Computed values

## zinc-blende CdS in F-43m, (110) surface, 4.2 Å film
PW91 results
ionization energy: 6.08 eV
experiment: CdS (phase not stated): ionisation energy 6.7 eV (single crystal, (110) face, 1x1 surface)

## Co2CuNi in No. 139
DFT-PBEsol results
formation energy: 0.11 eV per atom

## AlInLi2Se4 in No. 82
RPBE results
calculated band gap: 2.14 eV

## Suzuki phase Cl8MnNa6
DFT-r2SCAN results
volume: 23.2 Å³ per atom
experiment: volume 23.59 Å³/atom (diffraction)

## (110) AlInN5Sc3 surface in No. 107, 8.9-Å-thick slab
DFT (LDA) results
ionization energy: 4.20 eV

## GST-124 in No. 166, neutral vacancy on the antimony sublattice, 28-atom supercell
DFT (LDA) results
density of states within about 0.4 eV of the Fermi level: 0.489 states/eV per atom

## skippenite (Bi2Se2Te) in No. 166
HSE06@PBE results
calculated smallest direct gap: 1.181 eV
experiment: Bi2Se2Te (alloy, R-3m): band gap 0.25 eV (ARPES at 10-80 K)

## (110) ordered RbBr0.5I0.5 surface in No. 123, 14.2-Å-thick slab
DFT-PBEsol results
ionization energy: 5.75 eV

## O4Pb3Sn in No. 6, atomically thin sheet, 2L
DFT (LDA) results
remark: doubtful
ionization energy: 5.21 eV

## CrCoCu in Imm2, (100) surface, 5.0 Å film
optB88-vdW results
remark: doubtful
density of states within about 0.2 eV of the Fermi level: 1.072 states/eV per atom

## Al2SeS in P63mc, sheet, 3 layers
r2SCAN+D4 results
hole mass (harmonic mean over directions): 4.393 m_e

## Li2NaSb in No. 186
WC results
hole mass (harmonic mean over directions): 0.382 m_e

## (010) ordered Hf0.5Ti0.5Si surface in No. 11, 7.4-Å-thick slab
DFT-PBE results
work function: 3.85 eV

## AlTaTe4 in No. 10, atomically thin sheet, 2L
DFT-r2SCAN results
remark: doubtful: the k-mesh, or the interpolation on it, may be too coarse
density of states within about 0.2 eV of the Fermi level: 0.207 states/eV per atom

## Ge3Si2Sn in No. 156, neutral germanium on the tin site (site 1 of 2), 48-atom supercell
DFT-r2SCAN results
calculated gap between filled and empty levels: 0.000 eV

## (010) ordered Ta0.5Nb0.5C surface in No. 12, 7.9-Å-thick slab
DFT-PBEsol results
mean distance to the nearest neighbour: 2.138 Å
distance between the film's outermost nuclei: 6.313 Å
shortest distance between two atoms: 2.070 Å

## MoS4V in No. 51, atomically thin sheet, 2L
PBE+D3(BJ) results
mean distance to the nearest neighbour: 2.353 Å
height between the outermost atoms: 8.983 Å
mean spacing of the layers: 5.910 Å

## FeNiB2, (010) film, about 7 Å thick (on the ordered crystal's own axes), with Mn for the outermost Fe
DFT-PBEsol results
mean distance to the nearest neighbour: 1.922 Å
height between the outermost atoms: 5.798 Å
distance from a replaced site to the nearest atom of the rest of the film: 2.072 Å

## Sr2ZrTiO6 in I4/m, (100) surface, 11.2 Å film
DFT-PBE results
remark: doubtful: it includes the strain energy of another functional's geometry
surface energy: 0.94 J/m²

## (010) aluminum orthoniobate surface in No. 65, 9.7-Å-thick slab
DFT-PBE results
remark: doubtful: it includes the strain energy of another functional's geometry
surface energy: 0.36 J/m²

## aluminum(III) oxide, thin (100)-oriented layer, ~12 Å thick
HSE06@PBE results
electron affinity: 2.07 eV

## ordered CdS0.5Se0.5 in No. 160, arsenic-for-sulfur substitution, -3% (0001) biaxial strain ({111} of the parent cubic lattice), 25% As-doped
DFT-PBE results
calculated widest gap near the Fermi level: 0.386 eV
calculated gap between filled and empty levels: 0.000 eV

## (11-20) CuInNi surface in No. 156, 4.2-Å-thick slab
DFT-PBE results
density of states within about 0.2 eV of the Fermi level: 0.595 states/eV per atom

## Li2NbO6Ta in No. 146, neutral vacancy on the niobium sublattice, 40-atom supercell
DFT-PBE results
calculated widest gap near the Fermi level: 2.156 eV
calculated gap between filled and empty levels: 0.000 eV

## rutile GeO2 in P42/mnm, (100) surface, 20.1 Å film
HSE06@PBE results
calculated smallest direct gap: 3.221 eV
experiment: bulk GeO2 (rutile, P42/mnm): band gap 4.68 eV (10 K, optical absorption)

## W2Mo in C2/m
DFT-r2SCAN results
density of states within about 0.2 eV of the Fermi level: 0.453 states/eV per atom

## ordered Ge0.375Si0.625 in No. 156, neutral vacancy on the germanium sublattice (site 1 of 3), 32-atom supercell
DFT-r2SCAN results
calculated gap between filled and empty levels: 0.000 eV

## SnHf2SiO8 in Pm
DFT-PBEsol results
formation energy: -2.87 eV per atom

## rock-salt lead monoselenide in No. 225, neutral hydrogen in an interstitial position, 32-atom supercell
DFT-PBE results
largest shift of a host atom: 0.285 Å

## Mo6PtAl in Pm-3, neutral Al-on-Pt antisite, 32-atom cell
DFT-PBEsol results
density of states within about 0.4 eV of the Fermi level: 0.673 states/eV per atom

## PtS4Se2Sn2 in No. 12, atomically thin sheet, 2L
PBE+D3(BJ) results
cleavage energy: 0.38 J/m²

## Ca3Au in Pnma, (100) surface, 11.7 Å film
rev-vdW-DF2 results
work function: 3.01 eV